nickel (Ni) in Fm-3m, #225 / AM05 / total magnetic moment per atom: 0.60 Bohr magnetons per atom [experiment: saturation moment per atom = 0.6 μB (bulk value)]
Sc2InN3 in C2/m, #12, (100) surface, 9.5 Å film / DFT (LDA) / EA: 4.34 eV
Nb4SiTe4 in Pbam, #55, 2D form, 1 layer / optB88-vdW (remark: doubtful: the gap is so narrow that the bands may be crossed or inverted) / theoretical band gap E_g: 0.06 eV
RuCo6 in C2/m, #12, (100) surface, 7.8 Å film / DFT (PBEsol) / total magnetic moment per atom: 1.42 Bohr magnetons per atom
VSe in P63/mmc, (11-20) surface, 7.3 Å film / DFT (PBE) (remark: not the ground state) / theoretical band gap E_g: 0.00 eV
In6Te2SeS3 in Cm, #8 / PET-MAD-S 1.6+D3(BJ) (machine-learned potential) / modulus of rigidity (Hill average): 14.76 GPa / Young's modulus E in the Hill approximation: 37.78 GPa / Γ-point frequency of the computational cell's topmost phonon branch: 275.4 cm⁻¹ / In2SeS–In2TeS mixing energy (R3m endmembers as reference): -0.836 meV per atom / polycrystalline Poisson's ratio ν (Hill average): 0.280
Ag2CuAl3 in P3m1, #156, V_Cu⁰, 24-atom cell, from the pure elements / PET-OMAD-S (machine-learned potential) / energy of formation: 0.87 eV
ordered Ge0.3Si0.7 in Cm, #8, B_Si (site 2 of 7), 1 in 21 / DFT (PBE) (remark: doubtful) / theoretical largest gap near E_F: 0.408 eV [experiment: Ge0.3Si0.7 (alloy, amorphous): optical gap = 1.5 eV (film, hydrogenated amorphous alloy)]
WMoS4 in Cm, sheet, 1 layer / PET-OMat-S+D3(BJ) (machine-learned potential) / cleaving energy: 0.50 J/m^2
CdZnSeTe in R3m, #160, V_Te⁰, 28-atom cell, from the pure elements / DFT (PBE) / energy of formation: 2.67 eV
ScSbSeTe2 in Cm, #8, 2D form, 2 layers / DFT (LDA) (remark: doubtful) / EA: 4.90 eV
α-quartz SiO2 in P3221, (0001) surface, 12.7 Å film / HSE06@PBE / theoretical band gap E_g: 5.70 eV [experiment: bulk SiO2 (P3121): band gap = 8.6 eV (XPS valence edge plus core-level electron energy loss onset)]
zirconium nitride (ZrN) in P6_3/mmc, #194 / DFT (PBEsol) / atomic volume: 11.8 Å^3/atom [experiment: ZrN (Fm-3m): volume = 11.99 Å³/atom (diffraction)]
Ga3PAs2 in P3m1, #156, P_Ga⁰ (site 3 of 6), 36-atom cell / hybrid DFT (HSE06) (remark: doubtful: the step to a band edge, which was taken from another method's bands, may not hold here) / theoretical HOMO-LUMO gap: 0.338 eV
ZrSnSTe2Se, sheet / SevenNet-l3i5 (machine-learned potential) / mixing energy relative to isostructural ZrSnSSe3 and ZrSnSTe3 sheets: 17.87 meV per atom
dicobalt boride (Co2B) in I4/mcm, #140, (101) surface, 8.0 Å film / MACE-MPA-0 (machine-learned potential) / specific surface energy: 2.72 J/m^2